Calculated properties

Q: What does rev-vdW-DF2 give for Zr2Si3C4Ge [R3m, rhombohedral]?
A: The volume is 13.8 Å^3/atom.

Task: estimate the DFT (PBEsol) result for In2GaTe2Se [Immm, orthorhombic] (3 GPa).
Answer: density of states within about 0.2 eV of the Fermi energy 0.336 states/eV per atom

Task: estimate the r2SCAN meta-GGA result for InGaO3 [R-3, rhombohedral] (under biaxial strain of +0.5% in the (0001) plane).
Answer: CBM effective mass 0.21 m₀

Task: estimate the DFT-LDA result for GaAlPSb [Pmm2, orthorhombic] (under biaxial strain of +2% in the (010) plane).
Answer: volume 24.5 Å^3/atom

Task: estimate the DFT (PBE) result for Cs2Zn3N2S [P6/mmm, hexagonal] (remark: doubtful: the gap is so narrow that the bands may be inverted).
Answer: CBM effective mass 0.24 m₀

Task: estimate the MACE-MPA-0+D3(BJ) (machine-learned potential) result for B6N5P [P-6m2, hexagonal].
Answer: bulk modulus B 156 GPa

Task: estimate the r2SCAN meta-GGA result for Cd3Br4Cl2 [P-1, triclinic] (under biaxial strain of -2.4% in the (100) plane).
Answer: CBM effective mass 0.30 m₀

Q: What does PBE+D3 give for InGa7Se4S4 [Cm, monoclinic] (+2% [010] uniaxial strain, lateral dimensions fixed)?
A: The ΔE vs. the undeformed cell is 2.584 meV per atom and the axial stress under uniaxial loading (tensile positive) is 1.693 GPa.

Q: What does r2SCAN meta-GGA give for MoReS4 [P-6m2, hexagonal] (remark: doubtful: it includes the strain energy of another functional's geometry)?
A: The E_f is -0.65 eV/atom.

Q: What does DFT (PBE) give for GaAl2PAs2 [Imm2, orthorhombic]?
A: The softest optical mode frequency at q = 0 (negative if unstable) is 94.74 cm⁻¹.

Q: What does rev-vdW-DF2 give for Ge2As2Te5 [P-3m1] (+1.5% uniaxial strain along [11-20], other dimensions held) (remark: doubtful: the k-points may have missed a band edge, or a crossing of bands)?
A: The computed minimum vertical band gap is 0.409 eV.

Task: estimate the DFT (PBEsol) result for Pb2BiAsO6 [P4/mmm, tetragonal].
Answer: density of states within about 0.2 eV of the Fermi energy 0.167 states/eV per atom

Q: What does PBE+D3(BJ) give for AuScCl4 [C2/m]?
A: The E_f is -1.43 eV/atom.

Task: estimate the DFT (PBEsol) result for baddeleyite-type HfO2.
Answer: computed minimum vertical band gap 4.112 eV
Experiment gives it a smallest direct gap of 5.61 eV (monoclinic, powder, 300 K, diffuse reflectance).

Task: estimate the HSE06 hybrid DFT result for Li3Cl2Br [P-6m2, hexagonal].
Answer: computed minimum vertical band gap 5.735 eV

Q: What does GFN1-xTB (tight binding) give for Ga2AlPAs2 [I-4m2] (remark: without LO-TO splitting)?
A: The maximum zone-center phonon frequency (no LO-TO splitting) is 352 cm⁻¹.

Task: estimate the DFT (PBE) result for CsSbO2 [C2/c, monoclinic] (remark: doubtful: it includes the strain energy of another functional's geometry).
Answer: E_f -1.49 eV/atom

Task: estimate the GW (G₀W₀@PBE) result for alpha-NaFeO2-type KBiS2.
Answer: computed minimum vertical band gap 2.475 eV
As measured, KBiS2 (alloy, Fm-3m) has a band gap of 1.23 eV (diffuse reflectance).

Task: estimate the DFT-LDA result for cubic BaTiO3 [Pm-3m, cubic] (+3.6% [110]/[001] shear strain).
Answer: ⟨dNN⟩ 2.130 angstrom, shortest O–X distance (X in the first shell) 1.973 angstrom and longest O–neighbour distance in the first coordination sphere 1.973 angstrom

Task: estimate the DFT (PBEsol) result for Cd2SeTe [P-4m2, tetragonal].
Answer: computed minimum vertical band gap 0.401 eV

Q: What does PBE+D3(BJ) give for CdI2-type MgBr2 [P-3m1] (-1% biaxial strain in the (0001) plane) (remark: without LO-TO splitting)?
A: The maximum zone-center phonon frequency (no LO-TO splitting) is 311 cm⁻¹.

Task: estimate the DFT (PBE) result for Pb2BiTaO6 [P4/mmm] (at 3 GPa).
Answer: dilatation ΔV/V -2.618 %

Task: estimate the DFT (PBEsol) result for In3GaP2As2 [Pmm2, orthorhombic] (remark: without LO-TO splitting).
Answer: maximum zone-center phonon frequency (no LO-TO splitting) 325 cm⁻¹

Q: What does DFT (PBEsol) give for Pt2NCl [P-4m2] (+1.6% biaxial strain in the (001) plane)?
A: The volume is 15.2 Å^3/atom.